Crystal; Symmetry; Functional; Remark; Result; observed
2H-TaTe2; P63/mmc; rev-vdW-DF2; the magnetic order is undecided; "largest atomic moment 0.13 μB; magnetisation 0.03 T; size of the spin polarisation at Fermi level 9 %; lead of parallel spins over the best other order 1 meV per magnetic atom"; -
KNiSbO4; Cm; r²SCAN+U; -; "largest atomic moment 1.68 μB; magnetisation 0.00 T; lead of parallel spins over the best other order -5 meV per magnetic atom"; -
VReO₄; Cmmm, no. 65; r2SCAN; -; "largest atomic moment 1.10 μB; magnetisation 0.00 T; size of the spin polarisation at Fermi level 0.00 %; lead of parallel spins over the best other order -38 meV per magnetic atom"; -
MnSb₂O₆; P321, no. 150; r²SCAN+U; the magnetic order is undecided; "largest atomic moment 4.23 μB; magnetisation 0.18 T; lead of parallel spins over the best other order -4 meV per magnetic atom"; ordered moment = 4.6 μB (for Mn, at 2.6 K, by neutron diffraction, on a powder), saturation moment per atom = 0.5444 μB (trigonal chiral layered, powder, in a saturating field, 2.4 K, pulsed-field magnetisation)